Calculated properties

| crystal | space group | system | theory | result | measured |
|---|---|---|---|---|---|
| Ba<sub>4</sub>BiAsO<sub>8</sub> | #65 | - | HSE | computed direct band gap 3.083 eV | - |
| Ag<sub>2</sub>CdSnSTe<sub>3</sub> | #8 | -3% strain along [010], no Poisson relaxation | GW (G0W0@r²SCAN) | computed direct band gap 0.639 eV | - |
| tetragonal scheelite BiVO4 | I41/a | +1.5% biaxial strain in the (110) plane | r²SCAN+rVV10 | computed direct band gap 2.500 eV | - |
| MgPbC4N4S4 | I-4 | - | evGW@r²SCAN | computed direct band gap 4.380 eV | - |
| MgZn<sub>3</sub>Se<sub>3</sub>Te | #156 | -0.5% isotropic strain within the (11-20) plane | GGA-PBEsol | computed direct band gap 0.535 eV | - |
| aluminum(III) oxide (Al<sub>2</sub>O<sub>3</sub>) | #194 | external pressure of 8 GPa | DFT-LDA | computed direct band gap 4.662 eV | Al2O3 (α, R-3c) at ambient pressure: band gap 8.7 eV (single crystal) |
| half-Heusler TiPdGe | - | ε<sub>biax</sub> = +1.5% in the (110) plane, all other strains zero | GLLB-SC | computed direct band gap 1.510 eV | - |
| antifluorite dimagnesium silicide | - | +1.5% isotropic strain within the (110) plane | B3LYP | computed direct band gap 2.731 eV; energy difference ΔE with respect to the unstrained lattice 3.882 meV per atom; average in-plane stress (tensile positive) 1.877 GPa | unstrained Mg2Si (Fm-3m): smallest direct gap 2.17 eV |
| CaGaH5 | P21 | +1% biaxial strain in the (001) plane | DD-r²SCANH+SOC | computed direct band gap 5.003 eV | - |
| palladium diphosphide (PdP<sub>2</sub>) | #15 | under uniaxial strain of -0.8% in the [001] direction | GLLB-SC | computed direct band gap 1.411 eV | - |
| ScSbO<sub>4</sub> | #65 | - | GGA-PBEsol | computed direct band gap 1.552 eV | - |
| CdZnSSe | #25 | - | HSE | computed direct band gap 2.023 eV | Cd0.5Zn0.5S0.5Se0.5 (wurtzite, P63mc): band gap 2.43 eV (film, 300 K, optical transmission) |
| In<sub>3</sub>AlP<sub>3</sub>Sb | #160 | - | HSE | computed direct band gap 1.001 eV | - |
| Li<sub>2</sub>BaCaP<sub>2</sub> (lithium barium calcium phosphide) | #164 | - | HSE | computed direct band gap 1.724 eV | - |
| BeZnGeTe4 | I-4 | - | HSE | computed direct band gap 1.361 eV | - |
| BiCuSeO | #129 | +1.5% isotropic strain within the (001) plane | HSE | computed direct band gap 1.201 eV | - |
| ordered Si<sub>1.5</sub>Ge<sub>1.5</sub>N<sub>4</sub> | #166 | - | HSE | computed direct band gap 3.028 eV | - |
| anti-ReO3 tricopper nitride | - | +1.5% isotropic strain within the (001) plane | HISS | computed direct band gap 2.077 eV; energy difference ΔE with respect to the unstrained lattice 5.238 meV per atom; average in-plane stress (tensile positive) 3.906 GPa | Cu3N (Pm-3m): smallest direct gap 2.22 eV (film, deposited at N2 flow ratio 0.7, 5.0 Pa, Tauc plot) |
| gamma-indium(II) selenide | #160 | - | HLE17 | computed direct band gap 0.868 eV | smallest direct gap 1.35 eV (rhombohedral) |
| barium triselenide (BaSe<sub>3</sub>) | #113 | - | PBE0 | computed direct band gap 2.719 eV | smallest direct gap 1.7 eV (powder, optical absorption edge) |
| LiZnSbO<sub>4</sub> | #82 | - | M06 | computed direct band gap 4.668 eV | - |
| HfTiN<sub>2</sub>O | #107 | +0.8% isotropic strain within the (110) plane | HSE | computed direct band gap 2.484 eV | - |
| La3LuO6 | P3m1 | at 15 GPa | DFT-LDA | computed direct band gap 3.745 eV | - |
| Na<sub>2</sub>WO<sub>2</sub>F<sub>4</sub> | #12 | - | r²SCAN | computed direct band gap 2.956 eV | - |